DFT results

LAK run on cubic GaV4S8 finished: μ_spin(V) = 1.20 μB [measured: GaV4S8 (R3m): ordered moment = 0.3 μB (for V, the larger of two sites' moments, at 1.5 K, by neutron diffraction, on a powder)]
SCAN run on orthorhombic VIr finished: μ_spin(V) = 0.00 μB
BEEF-vdW run on calcite-type VBO3 (R-3c) finished: μ_spin(V) = 1.63 μB
optB88-vdW run on BaV6O11 (P63/mmc) finished: μ_spin(V) = 1.31 μB
revPBE+D3 run on lacunar spinel GaV4Se8 (F-43m) finished: μ_spin(V) = 1.15 μB
HSE06+D3 run on MoPt2-type VPt2 (Immm) finished: μ_spin(V) = 1.39 μB
r2SCAN+rVV10 run on cubic Laves phase HfV2 finished: μ_spin(V) = 1.16 μB
rev-vdW-DF2 run on NaV2O4 (C2/c) finished: μ_spin(V) = 0.00 μB